{"compound": "rhombohedral Ti2PdAl3", "space_group": "R-3m", "method": "DFT (PBEsol)", "net magnetization [μB per atom]": 0.2}
{"compound": "KMgCuSe2", "space_group": "P2/c", "method": "DFT (PBEsol)", "bulk modulus B0 [GPa]": 20}
{"compound": "tetragonal Pb4SeTe3", "space_group": "P4/mmm", "method": "rSCAN", "theoretical smallest direct gap [eV]": 0.617}
{"compound": "tetragonal ZnGa2SnAs4", "space_group": "I-42m", "method": "DFT (PBEsol)", "V/N [Å³/atom]": 24}
{"compound": "orthorhombic FeNbO4 (iron orthoniobate)", "space_group": "Cmmm", "method": "r2SCAN meta-GGA", "remark": "not the ground state", "V/N [Å³/atom]": 11, "experiment": "FeNbO4 (P2/c): volume = 10.82 Å³/atom (diffraction)"}
{"compound": "In4AlAs5", "space_group": "Imm2", "method": "HSE06 hybrid DFT", "theoretical smallest direct gap [eV]": 0.794}
{"compound": "trigonal Cd3Hg3S2Se4", "space_group": "P3m1", "method": "PET-OMat-S (machine-learned potential)", "polycrystalline shear modulus in the Voigt-Reuss-Hill approximation [GPa]": 15.05, "isotropic Young's modulus in the Voigt–Reuss–Hill (VRH) scheme [GPa]": 40.66, "elastic stiffness c11 [GPa]": 66.36, "elastic stiffness c12 [GPa]": 38.37, "elastic stiffness c13 [GPa]": 30.66, "elastic stiffness c33 [GPa]": 75.70}
{"compound": "Ge2SiC", "space_group": "P-4m2", "system": "at 6 GPa", "method": "r2SCAN meta-GGA", "(V − V0)/V0 [%]": -4.617}